## monoclinic BiSeI in P2_1/m
r²SCAN+D3(BJ) results
calculated smallest direct gap: 1.806 eV
experiment: BiSeI (Pnma): smallest direct gap 1.39 eV (film, room-temperature photoluminescence peak)

## tetragonal K2VFCl4 in P4/mmm
DFT-LDA results
magnetic moment per atom: 0.25 Bohr magnetons per atom

## orthorhombic Pd3Au3In2 in Pmmm, -0.5% axial strain in the [001] direction
r2SCAN meta-GGA results
mean atomic volume: 17.1 Å3/atom

## cubic La6C2SnSb in Fm-3m
AM05 results
calculated energy band gap: 0.00 eV

## monoclinic Co2PdPt2 in C2/m
PET-OMat-S (machine-learned potential) results
Voigt–Reuss–Hill shear modulus: 75.60 GPa
Hill Young's modulus E_H: 198.8 GPa
ν_H: 0.315
longitudinal sound speed in the polycrystalline material: 4.352 km s⁻¹
transverse elastic wave velocity in the polycrystal: 2.263 km s⁻¹
Debye temperature (elastic): 314.2 K

## MgCo2AsP in Fmm2, Fmm2 order
HSE06 hybrid DFT results
magnetic moment per atom: 0.28 Bohr magnetons per atom

## Na2AlGaTe4 in Pc
HSE06 hybrid DFT results
calculated smallest direct gap: 2.577 eV

## orthorhombic ScHSSe in Cmc2_1, (010) biaxial strain, ε = +3%
HSEsol results
strong optical absorption onset E_onset at 10 μm⁻¹: 3.065 eV
R(589 nm): 18.43 %
refractive index n (λ = 589 nm): 2.504
k (589 nm): 0.000
refractive index n (λ = 193 nm): 1.661
k (193 nm): 1.365

## AmO2 in P42/mnm
r²SCAN-L results
magnetic moment per atom: 1.67 Bohr magnetons per atom

## monoclinic NbWGe2Si2 in C2/m, 10 GPa
r2SCAN meta-GGA results
cell parameter a: 8.643 Å
cell length b: 3.242 Å
c-axis length: 6.499 Å
density: 9.390 g/cc
mean nearest-neighbour (NN) spacing: 2.630 Å
shortest Nb–neighbor distance in the first coordination shell: 2.679 Å

## Ce2HfO6 in P-3m1, -1% uniaxial strain along [0001]
B3LYP results
calculated energy band gap: 3.43 eV

## tetragonal Sr5Ag in P4/mmm, (100) biaxial strain, ε = -1%
DFT-LDA results
calculated energy band gap: 0.00 eV

## hexagonal SrLiAs in P6_3/mmc
r2SCAN meta-GGA results
mean atomic volume: 23.7 Å3/atom
experiment: SrLiAs (Pnma): volume 23.13 Å³/atom (295 K, diffraction)

## tetragonal Hf3VCo4 in P4/mmm, (001) biaxial strain, ε = -1%
DFT (PBEsol) results
cell parameter a: 3.039 Å
c-axis length: 12.32 Å
density: 12.00 g/cc
mean nearest-neighbour (NN) spacing: 2.618 Å
shortest V–neighbor distance in the first coordination shell: 2.514 Å
maximum first-shell V–neighbour separation r_max: 2.514 Å

## LuTaSe4 in P2/c
HSE06 hybrid DFT results
mean atomic volume: 24.5 Å3/atom

## In2AsPS6 in Pmmn
r2SCAN meta-GGA results
E_f: -0.23 eV per atom